{"formula": "1T-TiTe2", "case": "Sc_Ti defect, sublattice concentration 1/9", "xc": "r²SCAN+D3(BJ)", "ΔE_sub [eV]": -0.99}
{"formula": "intermetallic Nb5IrRh4", "sg": "P4/mmm", "xc": "DFT-r2SCAN", "cell parameter a [Å]": 2.851, "cell length c [Å]": 19.28, "density ρ [g/cm3]": 11.32, "average distance from each atom to its closest neighbor [Å]": 2.787, "minimum nearest-neighbour distance [Å]": 2.783}
{"formula": "Fe2YAsP", "sg": "Fmm2", "xc": "DFT (LDA)", "DOS near EF (about ±0.4 eV) [states/eV per atom]": 0.597}
{"formula": "intermetallic Ba6Sr8Ni", "sg": "R-3", "xc": "DFT-r2SCAN", "formation energy from the elements [eV per atom]": 0.01}
{"formula": "intermetallic LaRhGa3", "sg": "I4mm", "case": "neutral Ga_Rh defect, vs. pure elements, 25 atoms/cell", "xc": "PET-OMat-S (machine-learned potential)", "E_form [eV]": 0.45}
{"formula": "intermetallic MgAgZn2(100) surface", "sg": "I-4m2", "case": "4.1 Å thick film", "xc": "DFT-r2SCAN", "surface energy [J/m²]": 0.87}
{"formula": "Ga3In3P2Sb3As", "sg": "P1", "xc": "DFT-HSE06", "remark": "doubtful: it includes the strain energy of another functional's geometry", "mixing enthalpy with respect to C222 In3Ga3P2Sb4 and C222 In3Ga3P2As4 [meV/atom]": 7.536}
{"formula": "SnB2O3F2", "sg": "P31m", "case": "Al_Sn defect, sublattice concentration 1/8", "xc": "DFT-PBEsol", "remark": "doubtful: it includes the strain energy of another functional's geometry", "ΔE_sub [eV]": -0.05}
{"formula": "hafnium tantalum carbide HfTaC2", "sg": "P4/nmm", "xc": "DFT-PBEsol", "mean atomic volume [Å³ per atom]": 11.5}
{"formula": "titanium chromium carbide TiCrC", "sg": "P-62m", "xc": "PBEsol+DMFT", "max. long-lived d moment (PM state) [Bohr magnetons]": 0.619, "largest unscreened (instantaneous) d-shell local moment [Bohr magnetons]": 1.990}
{"formula": "magnesium silver titanium sulfide MgAg2TiS4", "sg": "I-4", "case": "(100) facet, 8.5 Å thick film", "xc": "DFT-PBEsol", "conduction band minimum below the vacuum level [eV]": 4.91}
{"formula": "Mo6C2AsP", "sg": "Amm2", "xc": "DFT-HSE06", "mean atomic volume [Å³ per atom]": 12.9}
{"formula": "Pt5Ag4", "sg": "I4/mmm", "xc": "SevenNet-0 (machine-learned potential)", "formation energy from the elements [eV per atom]": 0.04}
{"formula": "NbTa2SbO10", "sg": "Cm", "case": "N_O defect (site 2 of 8), x_N = 5%", "xc": "DFT-PBEsol", "total magnetization of the cell [Bohr magnetons]": 1, "largest atomic spin magnetic moment [Bohr magnetons]": 0.504}
{"formula": "barium palladium germanide BaPd6Ge4", "sg": "P-6m2", "case": "neutral V_Ge defect (10-fold site), vs. pure elements, 33 atoms/cell", "xc": "DFT-r2SCAN", "E_form [eV]": 1.15}
{"formula": "monoclinic WP2", "case": "Cl_P defect (8-fold site), x_Cl = 8.33%", "xc": "HLE17", "DOS near EF (about ±0.4 eV) [states/eV per atom]": 0.353}
{"formula": "europium platinum germanide EuPtGe", "sg": "P2_13", "xc": "DFT-PBEsol", "mean atomic volume [Å³ per atom]": 22.5, "experiment": "volume 23.38 Å³/atom (diffraction)"}
{"formula": "ScInSe2", "sg": "R3m", "case": "(11-20) surface, 3.8 Å film", "xc": "r²SCAN+SOC", "calculated lowest direct band-gap energy E_dir [eV]": 2.167}
{"formula": "intermetallic FeIr2Pt", "case": "(100)-cut slab, ~8 Å thick, outermost Fe replaced by Mn", "xc": "DFT-HSE06", "magnetization M [μ_B/atom]": 1.10}
{"formula": "ordered HgSe0.25Te0.75", "sg": "Pmn2_1", "case": "P_Se defect, sublattice concentration 1/4", "xc": "DFT-HSE06", "ΔE_sub [eV]": 1.41}
{"formula": "intermetallic Pt3Ni", "sg": "Pmmm", "xc": "DFT-PBEsol", "formation energy from the elements [eV per atom]": -0.02}
{"formula": "Rh2Ni3", "sg": "R-3m", "case": "(10-11) surface, 6.7 Å film", "xc": "DFT-HSE06", "calculated electronic band gap [eV]": 0.00}
{"formula": "rhodium nickel telluride RhNi2Te6", "sg": "P-31m", "case": "(10-10) facet, 5.8 Å thick film", "xc": "DFT-r2SCAN", "DOS near EF (about ±0.2 eV) [states/eV per atom]": 0.929}
{"formula": "calcium gold arsenide CaAuAs", "sg": "P-6m2", "case": "(11-20) facet, 19.5 Å thick film", "xc": "rev-vdW-DF2", "DOS near EF (about ±0.2 eV) [states/eV per atom]": 0.278}